mBEEF gives zincblende zinc monoxide (ε_[001] = -1.2%, uniaxial) an average volume per atom of 12.3 Å³/atom. Experimentally, unstrained ZnO (P63mc) has a volume of 11.90 Å³/atom (298 K, diffraction).
rVV10 predicts that VSn2S5Se in P3m1, No. 156 has a formation energy from the elements of -0.56 eV atom⁻¹.
PET-OMat-S (machine-learned potential) predicts that Mg3Sc3Au2 in P-62m, No. 189 (remark: without LO-TO splitting) has an ω_max(Γ) of 258 1/cm.
DFT-r2SCAN gives KAcPb2Se4 in I4/mmm, No. 139 a lowest zone-centre optic mode frequency (negative when imaginary) of -52.61 1/cm, a one-third of the trace of the high-frequency dielectric tensor of 9.868 and a long-wavelength index of refraction (isotropic average) of 3.141.
DFT-PBEsol gives Rb2TaSCl5 in I4mm, No. 107 (remark: doubtful) a CBM effective mass of 1.52 mₑ.
DFT (LDA) predicts that half-Heusler TiNiSi has a bulk modulus B of 184 GPa.
WC predicts that SrLi3 in Pm-3m, No. 221 has a density of states within about 0.4 eV of the Fermi energy of 0.827 states/eV per atom.
DFT-r2SCAN predicts that CaZnCuGe2 in I-4m2, No. 119 has a density of 5.803 g cm⁻³, an average nearest-neighbor distance of 2.620 angstrom, a lattice parameter along the a axis of 4.128 angstrom, a unit-cell edge length c of 10.55 angstrom and a ⟨dNN⟩ (Zn site, 4-fold coordination) of 2.496 angstrom.
r2SCAN+D4 gives FrCs2I3Br6 in C2/m a calculated minimum direct band gap of 2.183 eV.
DFT-r2SCAN predicts that InAl3P2Sb2 in P-4m2, No. 115 (lattice parameters set to InGa3P2Sb2 values) has an average nearest-neighbor distance of 2.519 angstrom and a ⟨dNN⟩ (Al site, 4-fold coordination) of 2.559 angstrom.
DFT-r2SCAN predicts that In3GaTeSeS2 in Pm has an average distance from S to its 3 nearest neighbors of 2.468 angstrom and an average distance from Se to its 3 nearest neighbors of 2.686 angstrom.
mBEEF gives CsKBe2Br6 in Cm, No. 8 (+0.75% (100) biaxial strain) a strain-induced change in total energy of 0.255 meV/atom and a half-trace of the in-plane stress tensor (compression negative) of 0.244 GPa.